First-principles data

When Mg2Cu3Zn (R-3m, #166) is calculated with DFT (r2SCAN), the volume is 14.4 Å3/atom. In the lab, HgPo (Fm-3m) shows a volume of 30.52 Å³/atom (diffraction). We ran DFT-PBEsol on NaCl-type HgPo and found that its volume is 29.3 Å3/atom. We ran DFT (r2SCAN) on Ni6Ge6H (Cm) (no spin) and found that its volume is 13.0 Å3/atom. When MoN2 (I-42d, #122) is calculated with r²SCAN+rVV10, the volume is 23.9 Å3/atom. We ran DFT (r2SCAN) on alpha-MgPd3 (I4/mmm, #139) and found that its volume is 15.2 Å3/atom. When Sc2ZrNi2 (R-3, #148) is calculated with DFT (r2SCAN), the volume is 18.1 Å3/atom. When TlSi3As3 (Pbam) is calculated with r²SCAN+rVV10, the volume is 24.5 Å3/atom. When Na2CdSiO4 (I-4) is calculated with DFT-PBEsol, the volume is 13.7 Å3/atom. When AlMoReO8 (P-1) is calculated with DFT (r2SCAN), the volume is 14.3 Å3/atom. We ran r²SCAN+rVV10 on LuZrSb (I4/mmm, #139) and found that its volume is 24.1 Å3/atom. When CaLaNi4 (F-43m) is calculated with DFT (r2SCAN), the volume is 15.6 Å3/atom. In experiments on CsI (Pm-3m), the volume is 47.62 Å³/atom (diffraction). When CsI (Fm-3m) is calculated with r²SCAN+rVV10, the volume is 56.7 Å3/atom. Experiment gives Na3MoO4Cl (P4/nmm) a volume of 16.66 Å³/atom (296 K, diffraction). We ran r²SCAN+U on Na3MoO4Cl (P4/nmm) and found that its volume is 16.4 Å3/atom. We ran DFT (r2SCAN) on Th2Rh2Pb (P4/mbm) and found that its volume is 23.3 Å3/atom. When LiPaO3 (I4_1/amd, #141) is calculated with r²SCAN+rVV10, the volume is 11.2 Å3/atom. Experiment gives BiAsO4 (I41/a) a volume of 12.58 Å³/atom (diffraction). We ran r²SCAN+D4 on beta-BiAsO4 and found that its volume is 12.6 Å3/atom. We ran DFT (r2SCAN) on BaLa2Cu6 (P6/mmm, #191) and found that its volume is 21.9 Å3/atom. When AlGeTaN4 (P2_1/m, #11) (treated as non-magnetic) is calculated with r²SCAN+rVV10, the volume is 11.4 Å3/atom. When Cu2As4S3Cl2 (P2_1/m, #11) is calculated with r²SCAN+rVV10, the volume is 22.1 Å3/atom. When antiperovskite SrPt3P is calculated with DFT (r2SCAN), the volume is 18.4 Å3/atom. When Cs2Li3InS4 (P4_222, #93) is calculated with DFT (r2SCAN), the volume is 25.1 Å3/atom. In the lab, UB2 (P6/mmm) shows a volume of 11.28 Å³/atom (diffraction). We ran DFT-PBE on UB2 (P6/mmm, #191) and found that its volume is 11.0 Å3/atom. When TiAuAl2 (P4/mmm, #123) is calculated with DFT-PBEsol, the volume is 15.5 Å3/atom. We ran DFT (r2SCAN) on YPd2Si (Pnma, #62) and found that its volume is 17.5 Å3/atom.